{"formula": "InGaN2", "sg": "P3m1", "case": "(11-20)-plane biaxial strain: -1.5%", "xc": "AM05", "atomic volume [A^3/atom]": 13}
{"formula": "Pb3C2Ge", "sg": "P3m1", "xc": "PET-OMAD-S (machine-learned potential)", "C44 [GPa]": 20.31}
{"formula": "InS", "sg": "P6_3/mmc", "case": "initial symmetry P63/mmc", "xc": "rev-vdW-DF2", "calculated smallest direct gap [eV]": 0.678, "expt.": "InS (β, orthorhombic): smallest direct gap = 2.58 eV"}
{"formula": "ferroelectric NaNO2", "case": "[010] axis strained uniaxially by +1%", "xc": "PBEsol+D3", "atomic volume [A^3/atom]": 13, "expt.": "unstrained NaNO2 (Imm2): volume = 13.83 Å³/atom (diffraction)"}